Calculated properties

- CoNiLi₂O₄ (space group P2/c, no. 13): harmonic phonons (r²SCAN+U, with PBEsol+U's Born charges) r2SCAN+U frequency of the lowest zone-center optical mode (imaginary reported as negative) 119 cm^-1, r2SCAN+U wavenumber of the highest optical mode at Γ excluding the non-analytical term 656 cm^-1, lowest phonon frequency at cell-doubling wave vectors (r2SCAN+U, negative if imaginary) 66 cm^-1, imaginary soft-mode frequency from r2SCAN with a Hubbard U correction (most negative value, 0 if none) 0 cm^-1, upper limit of the r²SCAN+U phonon spectrum 667 cm^-1, r²SCAN+U mean phonon frequency ⟨ω⟩ 406 cm^-1
- CoNi₃O₄ (space group R-3m, no. 166): harmonic phonons (r²SCAN+U, with PBE+U's Born charges) r2SCAN+U frequency of the lowest zone-center optical mode (imaginary reported as negative) 129 cm^-1, r2SCAN+U wavenumber of the highest optical mode at Γ excluding the non-analytical term 561 cm^-1, lowest phonon frequency at cell-doubling wave vectors (r2SCAN+U, negative if imaginary) 67 cm^-1, imaginary soft-mode frequency from r2SCAN with a Hubbard U correction (most negative value, 0 if none) 0 cm^-1, upper limit of the r²SCAN+U phonon spectrum 577 cm^-1, r²SCAN+U mean phonon frequency ⟨ω⟩ 318 cm^-1
- Ni₃LiO₄ (space group C2/m, no. 12): r²SCAN+U, harmonic r2SCAN+U frequency of the lowest zone-center optical mode (imaginary reported as negative) 162 cm^-1, r2SCAN+U wavenumber of the highest optical mode at Γ excluding the non-analytical term 579 cm^-1, lowest phonon frequency at cell-doubling wave vectors (r2SCAN+U, negative if imaginary) 110 cm^-1, imaginary soft-mode frequency from r2SCAN with a Hubbard U correction (most negative value, 0 if none) 0 cm^-1, upper limit of the r²SCAN+U phonon spectrum 614 cm^-1, r²SCAN+U mean phonon frequency ⟨ω⟩ 349 cm^-1
- CoLi₂O₃ (space group Fddd, no. 70): harmonic phonons (r²SCAN+U, with PBEsol+U's Born charges) r2SCAN+U frequency of the lowest zone-center optical mode (imaginary reported as negative) 145 cm^-1, r2SCAN+U wavenumber of the highest optical mode at Γ excluding the non-analytical term 696 cm^-1, lowest phonon frequency at cell-doubling wave vectors (r2SCAN+U, negative if imaginary) 83 cm^-1, imaginary soft-mode frequency from r2SCAN with a Hubbard U correction (most negative value, 0 if none) 0 cm^-1, upper limit of the r²SCAN+U phonon spectrum 704 cm^-1, r²SCAN+U mean phonon frequency ⟨ω⟩ 423 cm^-1
- rutile NiF2 (space group P42/mnm): harmonic phonons (r²SCAN+U, with PBE+U's Born charges) r2SCAN+U frequency of the lowest zone-center optical mode (imaginary reported as negative) 63 cm^-1, r2SCAN+U wavenumber of the highest optical mode at Γ excluding the non-analytical term 536 cm^-1, lowest phonon frequency at cell-doubling wave vectors (r2SCAN+U, negative if imaginary) 93 cm^-1, imaginary soft-mode frequency from r2SCAN with a Hubbard U correction (most negative value, 0 if none) 0 cm^-1, upper limit of the r²SCAN+U phonon spectrum 553 cm^-1, r²SCAN+U mean phonon frequency ⟨ω⟩ 292 cm^-1
- Li3CrF6 (space group R3): harmonic phonons (r²SCAN+U, with PBEsol+U's Born charges) r2SCAN+U frequency of the lowest zone-center optical mode (imaginary reported as negative) 159 cm^-1, r2SCAN+U wavenumber of the highest optical mode at Γ excluding the non-analytical term 549 cm^-1, lowest phonon frequency at cell-doubling wave vectors (r2SCAN+U, negative if imaginary) 80 cm^-1, imaginary soft-mode frequency from r2SCAN with a Hubbard U correction (most negative value, 0 if none) 0 cm^-1, upper limit of the r²SCAN+U phonon spectrum 658 cm^-1, r²SCAN+U mean phonon frequency ⟨ω⟩ 326 cm^-1
- VLi₅OF₅ (space group P4/mmm, no. 123): harmonic phonons (r²SCAN+U, with PBEsol+U's Born charges) r2SCAN+U frequency of the lowest zone-center optical mode (imaginary reported as negative) 113 cm^-1, r2SCAN+U wavenumber of the highest optical mode at Γ excluding the non-analytical term 642 cm^-1, lowest phonon frequency at cell-doubling wave vectors (r2SCAN+U, negative if imaginary) 54 cm^-1, imaginary soft-mode frequency from r2SCAN with a Hubbard U correction (most negative value, 0 if none) 0 cm^-1, upper limit of the r²SCAN+U phonon spectrum 698 cm^-1, r²SCAN+U mean phonon frequency ⟨ω⟩ 314 cm^-1
- manganous fluoride (space group P4₂/nmc, no. 137): harmonic phonons (r²SCAN+U, with PBE+U's Born charges) r2SCAN+U frequency of the lowest zone-center optical mode (imaginary reported as negative) -21 cm^-1, r2SCAN+U wavenumber of the highest optical mode at Γ excluding the non-analytical term 414 cm^-1, lowest phonon frequency at cell-doubling wave vectors (r2SCAN+U, negative if imaginary) -59 cm^-1, imaginary soft-mode frequency from r2SCAN with a Hubbard U correction (most negative value, 0 if none) -59 cm^-1, upper limit of the r²SCAN+U phonon spectrum 464 cm^-1; vs experiment: MnF2 (P42/mnm): highest zone-centre phonon = 476 cm⁻¹ (polarized Raman scattering at room temperature)
- MoCo₃LiO₅ (space group C2/c, no. 15): harmonic phonons (r²SCAN+U, with PBEsol+U's Born charges) r2SCAN+U frequency of the lowest zone-center optical mode (imaginary reported as negative) 131 cm^-1, r2SCAN+U wavenumber of the highest optical mode at Γ excluding the non-analytical term 596 cm^-1, lowest phonon frequency at cell-doubling wave vectors (r2SCAN+U, negative if imaginary) 67 cm^-1, imaginary soft-mode frequency from r2SCAN with a Hubbard U correction (most negative value, 0 if none) 0 cm^-1, upper limit of the r²SCAN+U phonon spectrum 636 cm^-1, r²SCAN+U mean phonon frequency ⟨ω⟩ 313 cm^-1
- quadruple perovskite calcium copper titanium oxide: harmonic phonons (r²SCAN+U, with PBEsol's Born charges) r2SCAN+U frequency of the lowest zone-center optical mode (imaginary reported as negative) 108 cm^-1, r2SCAN+U wavenumber of the highest optical mode at Γ excluding the non-analytical term 731 cm^-1, lowest phonon frequency at cell-doubling wave vectors (r2SCAN+U, negative if imaginary) 111 cm^-1, imaginary soft-mode frequency from r2SCAN with a Hubbard U correction (most negative value, 0 if none) 0 cm^-1, upper limit of the r²SCAN+U phonon spectrum 763 cm^-1, r²SCAN+U mean phonon frequency ⟨ω⟩ 358 cm^-1; vs experiment: highest zone-centre phonon = 763.6 cm⁻¹ (powder, Raman scattering)